* PtTe2, two-dimensional (2D) nanosheet: DFT-PBEsol min. optical phonon freq. at Γ (imag. as negative) 131.9 cm⁻¹
* Cr2V4O11 (C2/m, #12): PBE+U ΔE_f -2.2 eV/atom
* AgBiO2 (P4mm, #99): SevenNet-l3i5+D3(BJ) (machine-learned potential) (remark: doubtful: the cell is unstable against strain in DFT) elastic modulus C11 59.80 GPa, elastic modulus C12 94.73 GPa, elastic modulus C13 35.70 GPa, elastic modulus C33 40.71 GPa, elastic modulus C44 14.27 GPa
* Hg2Zn3S4Se (R3m): PET-MAD-S 1.6 (machine-learned potential) (remark: without LO-TO splitting) ω_max(Γ) 329 cm⁻¹
* Pb2GeSe3 (P-3m1, #164): MACE-MPA-0 (machine-learned potential) arithmetic mean of the Voigt and Reuss shear moduli 23.39 GPa, polycrystalline Young's modulus (Hill) 60.53 GPa, elastic modulus C11 77.44 GPa, elastic modulus C12 27.53 GPa, elastic modulus C13 39.99 GPa, elastic modulus C33 70.41 GPa
* Zn4SeTe3 (R3m), +0.75% uniaxial strain along [0001]: Stillinger-Weber (force field) strain-induced change in total energy 0.345 meV atom⁻¹, axial stress under uniaxial loading (tensile positive) 0.567 GPa
* CrNbS4 (Cmmm): DFT-PBE (remark: doubtful: differences from other cells or methods may come from unequal k-meshes, smearings or other settings) largest single-site spin moment (m_max) 2.107 μB
* ZrNbF6 (Fm-3m, #225): SevenNet-0 (machine-learned potential) min. optical phonon freq. at Γ (imag. as negative) -36.65 cm⁻¹
* FeCoPtNi (Pmmm, #47), +1.5% strain applied along the [010] axis: DFT-PBEsol magnetic moment 1.4 μB/atom [experimental value: unstrained Fe0.25Co0.25Ni0.25Pt0.25 (alloy, Fm-3m): saturation moment per atom 1.464 μB (magnetization isotherm at 50 K)]
* Na4IrO4 (I4/m, #87), -3.6% strain applied along the [110] axis: DFT-PBE lattice parameter c 4.823 Å, crystallographic density D_x 4.712 g/cm³, average nearest-neighbor distance ⟨d_NN⟩ 2.094 Å, distance from iridium to the closest atom in its first coordination shell 1.932 Å, distance from Ir to its farthest first-shell neighbor 1.937 Å, mean ε_trans 0.690 % [experimental value: unstrained Na4IrO4 (tetragonal, I4/m): a = 7.184, c = 4.725 Å (300 K, powder XRD)]
* Zn4Ta2O9 (P-3c1, #165), (10-10) biaxial strain, ε = +3%: DFT (LDA) (remark: doubtful: the result may have an error that comes from the set-up or the analysis) average nearest-neighbor distance ⟨d_NN⟩ 1.938 Å
* SnGeSi2O8 (C2/m, #12): SevenNet-0 (machine-learned potential) (remark: without LO-TO splitting) ω_max(Γ) 847 cm⁻¹